Simulation summary

HSE06 run on half-Heusler yttrium palladium bismuthide (F-43m) finished: calculated smallest direct gap = 0.42 eV [experiment: band gap 0.1 eV (4.6 K, scanning tunnelling spectroscopy)]
r²SCAN+rVV10 run on Cs2ScGaI6 (R-3) finished: ΔH_f = -1.37 eV/atom
HSE06 run on Cs3W2Br9 (P63/mmc) finished: calculated smallest direct gap = 1.81 eV
r2SCAN run on cesium lithium tungstate (P63) finished: ε(0) = 5.6
r2SCAN run on fluorite-type lead dioxide finished: ΔH_f = -0.84 eV/atom [experiment: PbO2 (rutile, P42/mnm): formation enthalpy -277 kJ/mol (298 K)]
r2SCAN run on Pt3Al5Si (Imm2) finished: net magnetization = 0.00 μB per atom
HSE06 run on Rb2LiGaF6 (P4/mmm) finished: calculated E_gap = 7.44 eV
r2SCAN run on PbZnS2 (Pnma) finished: ΔH_f = -0.76 eV/atom